We ran OFR2 on In2AgAu3Sn3 in P3m1, No. 156 (remark: doubtful) and found that its DOS near EF (about ±0.2 eV) is 0.295 states/eV per atom.

When RbFeI3 in P6_3/mmc, No. 194 (up-up-down-down magnetic structure) is calculated with r2SCAN, the maximum local spin moment is 3.364 μ_B and the energy referenced to the calculation started from parallel spins is -20.01 meV per Fe atom.

When MnP-type molybdenum monoarsenide (ε_biax = -1% in the (001) plane) is calculated with HSE06, the computed bandgap energy is 0.00 eV.

We ran rVV10 on C16H6S6 in C2/c (at 3 GPa) and found that its atomic volume is 11.1 A^3/atom. Measurements on C16H6S6 (C2/c) at ambient pressure find a volume of 12.73 Å³/atom (160 K, diffraction).

When CdMgSeTe in R3m, No. 160 is calculated with PBEsol+D3(BJ), the electron effective mass m* is 0.13 m_0.

We ran r2SCAN+D3(BJ)-ATM on C14H10N4O4 in P-1 (at 2 GPa) and found that its computed bandgap energy is 2.75 eV.

We ran r2SCAN on NiAuAgIn2 in P3m1, No. 156 (-1% [11-20] uniaxial strain) and found that its atomic volume is 19.0 A^3/atom.

When Fe2Pd7 in Fmmm, No. 69 (AFM stacking of FM (110) layers) is calculated with r2SCAN, the computed bandgap energy is 0.00 eV.

When LaYH2I4 in C2/m, No. 12 is calculated with r2SCAN+D3(BJ), the E_f is -1.64 eV/atom.

We ran HSE06 on Cs4Pb2Cl4IBr3 in Amm2, No. 38 and found that its optical reflectivity at a wavelength of 589 nm is 9.473 %, its refractive index n (λ = 589 nm) is 1.889, its imaginary refractive index (589 nm) is 0.000 and its refractive index n (λ = 193 nm) is 1.738.

When PdCo3Ni4Ge4 in P3m1 is calculated with rMS-RPBEl (remark: doubtful: it includes the strain energy of another functional's geometry), the E_f is -0.20 eV/atom.

We ran vdW-DF-C09 on Sn2Zn2SeTe3 in P3m1, No. 156 and found that its harmonic mean of the directional hole effective masses is 0.458 m_0.

When CaGe2O5 in P-1, No. 2 (ε_biax = +3% in the (010) plane) is calculated with PBEsol, the atomic volume is 11.9 A^3/atom. Experimentally, unstrained CaGe2O5 (P-1) has a volume of 11.35 Å³/atom (diffraction).

We ran MEAM (force field) on Co2NiAl in Fm-3m and found that its atomic volume is 11.2 A^3/atom.

We ran r2SCAN-L on ScTiRh2 in P4/mmm, No. 123 (remark: doubtful: it includes the strain energy of another functional's geometry) and found that its E_f is -0.85 eV/atom.

We ran PBEsol on CoPt2 in I4/mmm, No. 139 and found that its net magnetization is 0.86 μ_B/atom.

We ran LDA on LiNbOsSn in F-43m, No. 216 (remark: doubtful: the gap is so narrow that the bands may be inverted) and found that its electron effective mass m* is 0.36 m_0.

When Nb3C4 in Immm is calculated with HSE06, the lowest zone-centre optic mode frequency (negative when imaginary) is 59.90 1/cm.

We ran LDA on cubic perovskite KTO and found that its electron effective mass m* is 0.37 m_0. In the lab, it shows an electron mass of 0.8 m_e (perovskite, density-of-states, Seebeck coefficient).

We ran PBEsol on ZrIrCo4 in F-43m, No. 216 (+1.5% [001] uniaxial strain) and found that its E_strain is 1.888 meV per atom and its stress along the uniaxial loading direction (positive for tension) is 3.373 GPa.

When MoClI3 in P6_3mc, No. 186 is calculated with HSE06+D3, the computed bandgap energy is 1.87 eV.

When Nb4ZnAlC2 in P-6m2, No. 187 is calculated with TPSS, the DOS near EF (about ±0.2 eV) is 0.467 states/eV per atom.

We ran PET-OMat-S (machine-learned potential) on Ca2In3Cu2 in C2/m, No. 12 and found that its B0 is 48 GPa.

When MnHgCl2 in C2/m, No. 12 is calculated with HSE06, the maximum local spin moment is 4.546 μ_B.